Computed values

We ran r²SCAN on MgTiZn6 in No. 123 and found that its a-axis lattice constant is 3.965 Å and its c-axis lattice parameter is 7.698 Å.
When orthorhombic InS in Pnnm is calculated with PBEsol, the a-axis lattice constant is 4.364 Å, the lattice constant b is 10.70 Å and the c-axis lattice parameter is 3.949 Å. Experiment gives it a = 4.451, b = 10.65, c = 3.946 Å (orthorhombic, single crystal, 275 K, single-crystal X-ray diffraction, on the paper's own axes).
We ran PBEsol on a (101) film of Ag2Cu3 (about 8 Å thick) and found that its a-axis lattice constant is 2.783 Å, its lattice constant b is 17.64 Å, its avg. NN distance r_NN is 2.495 Å and its vertical height h between the lowest and highest atoms is 7.160 Å.
We ran r²SCAN on Ga3BN2As2 in No. 1 and found that its a-axis lattice constant is 3.455 Å, its lattice constant b is 5.968 Å, its c-axis lattice parameter is 6.625 Å, its theoretical density is 5.640 g/cm³, its avg. NN distance r_NN is 1.913 Å and its average B nearest-neighbor distance is 1.561 Å.
When ordered Mg0.25Hg0.25Zn0.5Te in No. 82 is calculated with HSE06, the a-axis lattice constant is 6.345 Å, the c-axis lattice parameter is 12.57 Å, the theoretical density is 5.681 g/cm³, the avg. NN distance r_NN is 2.704 Å and the average distance between Te and its 4 nearest neighbours is 2.741 Å.
When Si substituting for Ge in GeS2 in I-42d (1 in 16) is calculated with r²SCAN, the a-axis lattice constant is 5.673 Å, the c-axis lattice parameter is 8.992 Å, the average distance from the dopant site to its 4 nearest neighbors is 2.137 Å and the relative change in volume per atom is -0.496 %.
We ran r²SCAN on SrMgIrGe2 in No. 119 and found that its a-axis lattice constant is 4.234 Å and its c-axis lattice parameter is 11.26 Å.
When a rhenium-on-manganese substitution (Re_Mn) in MnPt4PdAs in No. 123 (substitution level 1/4) is calculated with PBEsol, the a-axis lattice constant is 3.932 Å, the c-axis lattice parameter is 7.003 Å, the average distance from the dopant site to its 12 nearest neighbors is 2.736 Å and the relative change in volume per atom is 0.543 %.
When an osmium-on-iron substitution (Os_Fe) (next to 1 Fe, 7 Ru and 6 V) in V2Ru3Fe3 in No. 160 (substitution level 1/12) is calculated with PBEsol, the a-axis lattice constant is 4.139 Å, the c-axis lattice parameter is 20.36 Å, the average distance from the dopant site to its 14 nearest neighbors is 2.763 Å and the relative change in volume per atom is 0.500 %.
We ran r²SCAN on a zinc-on-cadmium substitution (Zn_Cd) (site 3 of 4) in Cd4Hg3Te7 in No. 5 (substitution level 1/8) and found that its a-axis lattice constant is 6.533 Å, its lattice constant b is 45.68 Å, its c-axis lattice parameter is 4.620 Å, its average distance from the dopant site to its 4 nearest neighbors is 2.673 Å and its relative change in volume per atom is -1.482 %.
When NiCuAl2 in Fm-3m is calculated with PBEsol, the a-axis lattice constant is 5.804 Å.
When a cadmium-on-silver substitution (Cd_Ag) (site 2 of 2) in MgAg2SnSe4 in No. 82 (substitution level 1/8) is calculated with r²SCAN, the a-axis lattice constant is 6.119 Å, the c-axis lattice parameter is 11.86 Å, the average distance from the dopant site to its 4 nearest neighbors is 2.665 Å and the relative change in volume per atom is 1.234 %.
We ran r²SCAN on IrNi2CuAl4 in Pmm2 and found that its a-axis lattice constant is 2.926 Å, its lattice constant b is 5.804 Å and its c-axis lattice parameter is 11.75 Å.
We ran r²SCAN on a molybdenum-on-manganese substitution (Mo_Mn) (site 1 of 2) in Mn3Rh2Se8 in No. 12 (substitution level 1/6) (remark: not the ground state) and found that its a-axis lattice constant is 12.62 Å, its lattice constant b is 7.314 Å, its c-axis lattice parameter is 6.463 Å, its average distance from the dopant site to its 6 nearest neighbors is 2.615 Å and its relative change in volume per atom is -0.699 %.
When Zr substituting for Sr in BaSrMgTaO6 in F-43m (1 in 4) is calculated with r²SCAN, the a-axis lattice constant is 8.105 Å and the relative change in volume per atom is -0.037 %.
When N substituting for O (site 3 of 3) in Y2ZrO5 in C2/c (1 in 20) is calculated with HSE06, the a-axis lattice constant is 11.71 Å, the lattice constant b is 5.546 Å, the c-axis lattice parameter is 7.700 Å, the average distance from the dopant site to its 4 nearest neighbors is 2.328 Å and the relative change in volume per atom is 0.787 %.